DFT results

Calculations on 3C-CSi with DFT-PBEsol yield a longitudinal speed of sound of 12.1 km/s, a transverse speed of sound of 7.61 km/s and a Debye temperature of 1134 K. In the lab, CSi (F-43m) shows a longitudinal speed of sound of 11.2 km/s (cubic) and a Debye temperature of 1200 K (3C). In the lab, CSi (phase not stated) shows a transverse speed of sound of 7.8 km/s (ceramic, armour-grade tile, density 3.154 g/cm3, ultrasonic).
Calculations on orthorhombic BaFe2Se3 [Pnma] with BLYP yield a longitudinal speed of sound of 2.74 km/s, a transverse speed of sound of 1.41 km/s and a Debye temperature of 148 K. Measurements on it find a Debye temperature of 205 K (orthorhombic, double chains of edge-sharing FeSe4 tetrahedra, single crystal, calorimetric, heat capacity).
With optB86b-vdW, we obtain for L10 RhTi a longitudinal speed of sound of 5.63 km/s, a transverse speed of sound of 2.45 km/s and a Debye temperature of 336 K. Measurements on RhTi (phase not stated) find a Debye temperature of 383 K (calorimetric).
With AM05, we obtain for TeZn a longitudinal speed of sound of 3.76 km/s, a transverse speed of sound of 2.09 km/s and a Debye temperature of 225 K. Experimentally, it has a longitudinal speed of sound of 3.8 km/s (298 K) and a Debye temperature of 225 K (cubic, single crystal).